Pb3O4 [Pbam, no. 55] by r2SCAN → volume 17.0 A^3/atom [expt.: Pb3O4 (P42/mbc): volume 18.20 Å³/atom (293 K, diffraction)]
C3Sn3Si2 [Cm, no. 8] by PET-MAD-S 1.6 (machine-learned potential) → volume 16.7 A^3/atom
Ba3P2S8 [P-3m1, no. 164] by PET-OMAD-S (machine-learned potential) → volume 24.8 A^3/atom
V3Mo2Ru [P4/mmm] by r2SCAN → volume 14.0 A^3/atom